Zn2Al2Ge in I4/mmm by vdW-DF-cx -> magnetic moment 0.0 μB per atom
WO3 in No. 14 by r²SCAN -> density 7.25 g/cm³, energy above competing phases -49 meV/atom, cohesive energy 6.44 eV/atom; vs experimental value: WO3 (triclinic, P-1): density 7.16 g/cm³, cohesive energy 6.3084 eV per atom (0 K)
FeSn in P4/mmm by r²SCAN -> volume 17 Å³ per atom; vs experimental value: FeSn (P6/mmm): volume 18.15 Å³/atom (diffraction)
GaGeSe in R-3m by HSE06 -> computed least direct gap 1.04 eV, computed band gap with spin-orbit coupling 0.99 eV
BaSrErTaO6 in No. 8 by r²SCAN+rVV10 (remark: 4f levels left out) -> computed band gap 4.3 eV
W4NiOs5 in No. 38 by r²SCAN, with independent particles -> film's extinction coefficient k at 365 nm 3.34, film's refractive index n at 365 nm 3.54
TaTc in Pm-3m by r²SCAN -> density 14.52 g/cm³, energy above competing phases -181 meV/atom, cohesive energy 7.69 eV/atom, states at Fermi level 0.21 per eV per atom
Cu3Si in No. 59 by r²SCAN, Reuss's bound at 300 K -> Reuss bulk modulus at 300 K by r2SCAN 149.8 GPa
ZnCN2 in No. 122 by r²SCAN+rVV10 -> volume 13 Å³ per atom; vs experimental value: volume 13.16 Å³/atom (293 K, diffraction)
Ni5O6 in C2/m by r²SCAN+U -> density 6.10 g/cm³, energy above competing phases 67 meV/atom, states at Fermi level 0.07 per eV per atom
Li2Zn2Fe2TiO8 in No. 55, temperature: 300 by Boltzmann equation in PET-OMat, on a structure that the potential relaxed and DFT didn't -> mean lattice thermal conductivity at 300 K by the Boltzmann equation in a learned potential 6.82 W/(m K), mean lattice thermal conductivity with one isotope of each element at 300 K by the Boltzmann equation in a learned potential 6.89 W/(m K), mean width of the phonons, as a share of their frequency, at 300 K by the Boltzmann equation in a learned potential 3.00 %, share of the lattice thermal conductivity that is tunnelling between modes at 300 K by the Boltzmann equation in a learned potential 10.00 %, share of the heat-carrying phonons' scattering that is by four-phonon collisions at 300 K by the Boltzmann equation in a learned potential 5.0 %, free path beyond which half of the heat is carried at 300 K by the Boltzmann equation in a learned potential 43.9 nm
Na2ZnSnSe4 in No. 121, start: r²SCAN by GW (G0W0@r²SCAN) -> computed band gap 2.9 eV